Computed values

magnesium germanium nitride (MgGeN$_2$) (space group R3m, #160), -1% biaxial strain in the (0001) plane
functional: PET-OMAD-S (machine-learned potential)
lowest Γ-point phonon frequency excluding acoustic modes (imaginary reported as negative): 105.2 cm^-1

tetragonal lead titanate (space group P4mm, #99)
functional: DFT-r2SCAN
lowest Γ-point phonon frequency excluding acoustic modes (imaginary reported as negative): 98.83 cm^-1
direction-averaged optical dielectric constant: 5.938
orientationally averaged refractive index in the long-wavelength limit: 2.437
n$_e$ − n$_o$: -0.064
measured: electronic permittivity 7 (300 K), refractive index 2.668 (ceramic, at 633 nm, 300 K, ellipsometry)

Pb2SSe (space group P4/nmm)
functional: DFT (LDA)
lowest Γ-point phonon frequency excluding acoustic modes (imaginary reported as negative): 29.36 cm^-1

LuLaCO (space group R3m, #160), +1.5% uniaxial strain along [0001]
functional: DFT-PBEsol
lowest Γ-point phonon frequency excluding acoustic modes (imaginary reported as negative): -79.50 cm^-1

NbWSrTlO$_6$ (space group F$\bar{4}$3m, #216)
functional: SevenNet-l3i5 (machine-learned potential)
lowest Γ-point phonon frequency excluding acoustic modes (imaginary reported as negative): -73.08 cm^-1

MoW$_2$TaS$_8$ (space group P$\bar{6}$m2, #187)
functional: GFN1-xTB (tight binding)
lowest Γ-point phonon frequency excluding acoustic modes (imaginary reported as negative): 12.98 cm^-1

HgMg2SeTe2 (space group P3m1), +2.4% biaxial strain in the (0001) plane
functional: DFT-PBEsol
lowest Γ-point phonon frequency excluding acoustic modes (imaginary reported as negative): 23.74 cm^-1

ordered Zr$_{0.5}$Ti$_{0.5}$MoSi$_2$ (space group Pmm2, #25)
functional: PET-OMAD-S (machine-learned potential)
lowest Γ-point phonon frequency excluding acoustic modes (imaginary reported as negative): 25.47 cm^-1

ScSbSe$_2$Te (space group R3m, #160)
functional: PBE+D3(BJ)
lowest Γ-point phonon frequency excluding acoustic modes (imaginary reported as negative): 61.36 cm^-1
direction-averaged optical dielectric constant: 16.87

AlMo$_2$ (space group Fm$\bar{3}$m, #225)
functional: SevenNet-l3i5 (machine-learned potential)
lowest Γ-point phonon frequency excluding acoustic modes (imaginary reported as negative): -88.73 cm^-1

w-BN (space group P63mc), -1.6% biaxial strain in the (11-20) plane
functional: DFT-PBEsol
lowest Γ-point phonon frequency excluding acoustic modes (imaginary reported as negative): 468.3 cm^-1
direction-averaged optical dielectric constant: 4.615
orientationally averaged refractive index in the long-wavelength limit: 2.148
measured: unstrained BN (zincblende, F-43m): electronic permittivity 4.46 (300 K), refractive index 2.117 (nominally at 540-590 nm)

GaAlNP (space group P3m1), +1.2% uniaxial strain along [11-20]
functional: DFT (LDA)
lowest Γ-point phonon frequency excluding acoustic modes (imaginary reported as negative): 111.0 cm^-1

PbHfSrBaO$_6$ (space group Pmm2, #25)
functional: DFT-PBE
lowest Γ-point phonon frequency excluding acoustic modes (imaginary reported as negative): -116.3 cm^-1
direction-averaged optical dielectric constant: 5.135
orientationally averaged refractive index in the long-wavelength limit: 2.266

ZnCdMgO$_3$ (space group P3m1, #156), +1% biaxial strain in the (0001) plane, other dimensions held
functional: MACE-MPA-0 (machine-learned potential)
lowest Γ-point phonon frequency excluding acoustic modes (imaginary reported as negative): 34.48 cm^-1

Zn$_2$PBr, isolated sheet
functional: WC
lowest Γ-point phonon frequency excluding acoustic modes (imaginary reported as negative): 46.46 cm^-1

ordered AlAs$_{0.5}$Sb$_{0.5}$ (space group R3m, #160), -1.5% biaxial strain in the (0001) plane
functional: PET-OMat-S (machine-learned potential)
lowest Γ-point phonon frequency excluding acoustic modes (imaginary reported as negative): 58.00 cm^-1

WV$_8$Ta$_3$ (space group R3m, #160)
functional: PET-OMat-S (machine-learned potential)
lowest Γ-point phonon frequency excluding acoustic modes (imaginary reported as negative): 88.68 cm^-1

TaYC$_2$ (space group R$\bar{3}$m, #166)
functional: DFT-PBE
lowest Γ-point phonon frequency excluding acoustic modes (imaginary reported as negative): 133.0 cm^-1

PtTiSi (space group F$\bar{4}$3m, #216)
functional: DFT-PBE
lowest Γ-point phonon frequency excluding acoustic modes (imaginary reported as negative): 247.6 cm^-1
direction-averaged optical dielectric constant: 18.27
orientationally averaged refractive index in the long-wavelength limit: 4.274
n$_e$ − n$_o$: 0.000

Al$_{10}$TiNb (space group P312, #149)
functional: PET-OMat-S (machine-learned potential)
lowest Γ-point phonon frequency excluding acoustic modes (imaginary reported as negative): 137.7 cm^-1

ordered InP$_{0.5}$Sb$_{0.5}$ (space group P$\bar{4}$m2, #115)
functional: PET-OMat-S (machine-learned potential)
lowest Γ-point phonon frequency excluding acoustic modes (imaginary reported as negative): 51.14 cm^-1

rhodium dioxide (RhO$_2$), isolated sheet
functional: DFT-PBE
lowest Γ-point phonon frequency excluding acoustic modes (imaginary reported as negative): 446.5 cm^-1

BiSbS$_3$, isolated sheet, +2.4% biaxial strain in its plane
functional: PET-OMat-S (machine-learned potential)
lowest Γ-point phonon frequency excluding acoustic modes (imaginary reported as negative): 36.99 cm^-1

TlInP2 (space group R3m)
functional: DFT (LDA)
lowest Γ-point phonon frequency excluding acoustic modes (imaginary reported as negative): 43.14 cm^-1

rhombohedral aluminum carbide, +1.5% biaxial strain in the (0001) plane
functional: DFT-PBEsol
lowest Γ-point phonon frequency excluding acoustic modes (imaginary reported as negative): 169.2 cm^-1
direction-averaged optical dielectric constant: 8.230
orientationally averaged refractive index in the long-wavelength limit: 2.869
measured: unstrained Al4C3 (R-3m): refractive index 2.7 (at 589 nm, single value)

Al$_2$ScYN$_4$ (space group P2/m, #10), -0.5% biaxial strain in the (001) plane
functional: SevenNet-0 (machine-learned potential)
lowest Γ-point phonon frequency excluding acoustic modes (imaginary reported as negative): 111.6 cm^-1

ordered Si$_{0.5}$Sn$_{0.5}$ (space group Pmma, #51), -2.4% biaxial strain in the (001) plane
functional: DFT (LDA)
remark: doubtful
lowest Γ-point phonon frequency excluding acoustic modes (imaginary reported as negative): 43.11 cm^-1

Cd$_2$BaP$_2$ (space group P$\bar{3}$m1, #164), +1% biaxial strain in the (11-20) plane
functional: DFT-PBE
lowest Γ-point phonon frequency excluding acoustic modes (imaginary reported as negative): 65.43 cm^-1

α-lithium aluminate (space group R$\bar{3}$m, #166), +2% biaxial strain in the (0001) plane, other dimensions held
functional: rigid-ion Morse (force field)
lowest Γ-point phonon frequency excluding acoustic modes (imaginary reported as negative): 260.2 cm^-1

anatase-type tin dioxide (space group I4$_1$/amd, #141), +2.4% biaxial strain in the (001) plane
functional: DFT-PBEsol
lowest Γ-point phonon frequency excluding acoustic modes (imaginary reported as negative): 137.8 cm^-1
direction-averaged optical dielectric constant: 4.289
orientationally averaged refractive index in the long-wavelength limit: 2.071
measured: unstrained SnO2 (P42/mnm): electronic permittivity 4.1 (approximate value); unstrained SnO2 (cassiterite, P42/mnm): refractive index 2.029 (single crystal, at 589 nm, mean of the principal indices)

rutile titanium dioxide, +2% uniaxial strain along [001]
functional: DFT-PBEsol
remark: doubtful
lowest Γ-point phonon frequency excluding acoustic modes (imaginary reported as negative): -73.38 cm^-1

ordered Si$_{0.5}$Ge$_{0.5}$ (space group P$\bar{3}$m1, #164), +1.5% biaxial strain in the (0001) plane
functional: GFN1-xTB (tight binding)
lowest Γ-point phonon frequency excluding acoustic modes (imaginary reported as negative): 42.20 cm^-1